Calculated properties

Measurements on ZnS (10-layer polytype, P63mc) find a volume of 19.76 Å³/atom (diffraction). DFT-PBEsol gives rock-salt ZnS (space group Fm-3m, No. 225) an atomic volume of 15.8 A^3/atom.

PET-OMat-S (machine-learned potential) gives InBN2 (space group P-4m2, No. 115) ((001) plane strained biaxially by -1%) an atomic volume of 10.1 A^3/atom.

DFT-r2SCAN predicts that MoTi (space group Pm-3m, No. 221) has an atomic volume of 15.7 A^3/atom.

DFT-PBEsol predicts that Ge5C (space group I-4m2, No. 119) has an atomic volume of 18.8 A^3/atom.

DFT-PBEsol gives ZnBeS2 (space group P3m1, No. 156) an atomic volume of 16.7 A^3/atom.

When HgCsF3 (Pm-3m) at ambient pressure is measured, the volume is 19.09 Å³/atom (diffraction). DFT-r2SCAN predicts that cubic perovskite HgCsF3 (under an applied pressure of 5 GPa) has an atomic volume of 18.1 A^3/atom.

DFT-PBE gives Ga2NP (space group Pmc21, No. 26) an atomic volume of 16.0 A^3/atom.

PET-OMAD-S (machine-learned potential) gives In3P2As (space group I-4m2, No. 119) an atomic volume of 26.3 A^3/atom.

Experimentally, SnZr3 (Pm-3n) has a volume of 22.31 Å³/atom (diffraction). PET-MAD-S 1.6 (machine-learned potential) gives A15 SnZr3 (space group Pm-3n, No. 223) an atomic volume of 22.4 A^3/atom.

PET-MAD-S 1.6 (machine-learned potential) gives AlBN2 (space group P-4m2, No. 115) ((001) plane strained biaxially by +3%) an atomic volume of 8.4 A^3/atom.

Measurements on Mg (P63/mmc) find a volume of 23.24 Å³/atom (diffraction). DFT-PBE gives hcp Mg (space group P63/mmc) an atomic volume of 22.9 A^3/atom.

optB88-vdW gives InY2N3 (space group P-3m1, No. 164) an atomic volume of 14.2 A^3/atom.

BLYP predicts that Al2GaN3 (space group P-3m1) has an atomic volume of 9.1 A^3/atom.

When K3Sb (Fm-3m) is measured, the volume is 38.29 Å³/atom (diffraction). DFT (LDA) gives cubic K3Sb (space group Fm-3m, No. 225) an atomic volume of 34.1 A^3/atom.

DFT-PBEsol predicts that GaBAs2 (space group R3m, No. 160) ((0001) plane strained biaxially by +2.4%) has an atomic volume of 18.7 A^3/atom.

Experimentally, ZnO (P63mc) at ambient pressure has a volume of 11.90 Å³/atom (298 K, diffraction). rigid-ion Morse (force field) gives zinc-blende ZnO (under an applied pressure of 12 GPa) an atomic volume of 10.9 A^3/atom.

DFT (LDA) predicts that B1 BaO (under an applied pressure of 1.5 GPa) has an atomic volume of 20.0 A^3/atom.

As measured, FeS2 (Pa-3) at ambient pressure has a volume of 13.24 Å³/atom (diffraction). DFT-PBE predicts that iron pyrite (FeS2) (under an applied pressure of 15 GPa) has an atomic volume of 12.2 A^3/atom.

Experiment gives unstrained Cu (Fm-3m) a volume of 11.50 Å³/atom (diffraction). GFN1-xTB (tight binding) gives fcc Cu ((001) plane strained biaxially by +2.25%) an atomic volume of 14.1 A^3/atom.

vdW-DF-C09 predicts that LaAuGa (space group P63/mmc) has an atomic volume of 22.9 A^3/atom.

SevenNet-0 (machine-learned potential) predicts that Li2ICl (space group P4/mmm) has an atomic volume of 22.8 A^3/atom.

Experimentally, BeF2 (P3121) has a volume of 11.21 Å³/atom (100 K, diffraction). DFT-PBE predicts that alpha-quartz-type BeF2 has an atomic volume of 12.1 A^3/atom.

DFT-PBEsol predicts that WMoCSi (space group Pmm2) has an atomic volume of 12.7 A^3/atom.

In the lab, SnGaCaH (P3m1) shows a volume of 20.68 Å³/atom (diffraction). PET-OMAD-S (machine-learned potential) gives SnGaCaH (space group P3m1, No. 156) an atomic volume of 19.5 A^3/atom.

As measured, unstrained Au5Sn (R32) has a volume of 17.88 Å³/atom (diffraction). MACE-MPA-0 (machine-learned potential) gives Au5Sn (space group R32) (+0.8% uniaxial strain along [0001]) an atomic volume of 19.0 A^3/atom.

Experimentally, unstrained TaKO3 (Pm-3m) has a volume of 12.69 Å³/atom (298 K, diffraction). PET-MAD-S 1.6 (machine-learned potential) predicts that cubic TaKO3 ((001) plane strained biaxially by +1.5%) has an atomic volume of 13.1 A^3/atom.

In experiments on PbSe (Fm-3m) at ambient pressure, the volume is 28.71 Å³/atom (diffraction). PET-OMAD-S (machine-learned potential) predicts that rock-salt PbSe (under an applied pressure of 4 GPa) has an atomic volume of 26.5 A^3/atom.

As measured, BAsO4 (I-4) has a volume of 11.26 Å³/atom (diffraction). DFT-PBEsol predicts that cristobalite-type BAsO4 (space group I-4, No. 82) has an atomic volume of 11.6 A^3/atom.

DFT-PBEsol predicts that Si2CSn (space group Fmm2) (+1% uniaxial strain along [001]) has an atomic volume of 18.6 A^3/atom.

Measurements on LiF (Fm-3m) at ambient pressure find a volume of 8.17 Å³/atom (diffraction). WC gives LiF (space group Fm-3m) (at 6 GPa) an atomic volume of 7.7 A^3/atom.

Experimentally, SrS (Fm-3m) has a volume of 27.14 Å³/atom (diffraction). DFT-PBEsol gives NaCl-type SrS an atomic volume of 26.6 A^3/atom.

When unstrained C (Fd-3m) is measured, the volume is 5.67 Å³/atom (313 K, diffraction). DFT-PBEsol predicts that C (space group Fd-3m) (+1.6% biaxial strain in the (001) plane) has an atomic volume of 5.8 A^3/atom.